Calculated properties

compound, space group, system, theory, remark, result, experiment
tetragonal HfH2, -, -, optB88-vdW, -, average volume per atom 8.5 Å³/atom, volume = 8.77 Å³/atom (diffraction)
Cs2 Pd3 S4, Fmmm, -, PBE0@PBE, -, theoretical band gap 3.12 eV, -
Ta2PdSe6, -, "Cl substituting for Se (site 3 of 3) in a sheet, 16.7% Cl", PBEsol, -, N(E) within ~0.4 eV of E_F 0.283 states/eV per atom, -
Al1 As3 Ga5 P3, Pm, "neutral missing P atom (V_P) (site 1 of 3), 24-atom cell, from the pure elements", PBEsol, -, ΔE_f 3.01 eV, -
Ba1 Ca1 O8 Pt3, R3m, -, SevenNet-0 (machine-learned potential), -, average volume per atom 14.8 Å³/atom, -
In, -, "thin film exposing the (001) face, about 9 Å thick, with Al for the outermost In", PBEsol, -, theoretical band gap 0.00 eV, -
As4 Ga5 In1 P2, P3m1, "neutral missing Ga atom (V_Ga) (site 3 of 5), 36-atom cell, from the pure elements", PBEsol, doubtful, ΔE_f 1.57 eV, -
Se1 Te1 Zn2, P3m1, "(11-20) surface plane, 6.3 Å film", PBE, -, ionization potential 5.65 eV, -